{"formula": "Pt2Si", "sg": "I4/mmm", "xc": "RPBE", "volume per atom [Å^3/atom]": 16.0, "experimental value": "volume = 15.49 Å³/atom (diffraction)"}
{"formula": "TaNbSi2", "sg": "P-6m2", "xc": "PBEsol", "volume per atom [Å^3/atom]": 20.4}
{"formula": "TiAgAl2", "sg": "P-6m2", "xc": "LDA", "volume per atom [Å^3/atom]": 15.6}
{"formula": "trigonal magnesium germanium nitride", "sg": "P3m1", "xc": "LDA", "volume per atom [Å^3/atom]": 11.9}
{"formula": "trigonal Al1 Cu1 Ni1", "sg": "P3m1", "xc": "r²SCAN", "volume per atom [Å^3/atom]": 12.1}
{"formula": "hcp osmium", "xc": "PBEsol", "volume per atom [Å^3/atom]": 13.9, "experimental value": "volume = 13.98 Å³/atom (diffraction)"}
{"formula": "cubic Ca3 Pb1 Te4", "sg": "Pm-3m", "xc": "PET-OMAD-S (machine-learned potential)", "volume per atom [Å^3/atom]": 31.9}
{"formula": "NaInS2", "sg": "C2/m", "xc": "PET-OMAD-S (machine-learned potential)", "volume per atom [Å^3/atom]": 20.8, "experimental value": "NaInS2 (R-3m): volume = 20.76 Å³/atom (diffraction)"}